Computed values

* Ti4Sc2C3 (C2/m), constrained to the Zr4Sc2C3 lattice: DFT-LDA theoretical bandgap 0.00 eV
* CdZn3Se3Te (Pmm2): r2SCAN-L mean atomic volume 25.8 Å^3/atom
* Sr2IBr3 (P-4m2): AM05 electron effective mass m* 0.30 m_0
* SbNS2Cl6 (Immm), at 1.5 GPa: HISS theoretical lowest direct bandgap 3.243 eV
* RuNO2F6 (Cmmm): PBEsol+SOC magnetization M 0.30 μB per atom
* AlGaCdSSe3 (P1), (001) in-plane biaxial strain of +1%: HSE12 (remark: without LO-TO splitting) highest Γ-point phonon frequency 419 cm-1
* Y4Ba3O9 (R-3): PBE0-1/3 theoretical bandgap 6.45 eV; vs observed: Y4Ba3O9 (R3): band gap = 5.59 eV (powder, diffuse reflectance)
* GaIn2As2P (Cm): DFT (PBEsol) compression modulus 63 GPa